Calculated properties

Measurements on Si (Fd-3m) find a volume of 20.02 Å³/atom (300 K, diffraction).
Q: What does GGA-PBE give for diamond cubic Si?
A: The atomic volume is 20.5 Å^3/atom.

Task: estimate the SevenNet-l3i5 (machine-learned potential) result for LaLuO$_{3}$ [P3m1, no. 156].
Answer: atomic volume 14.7 Å^3/atom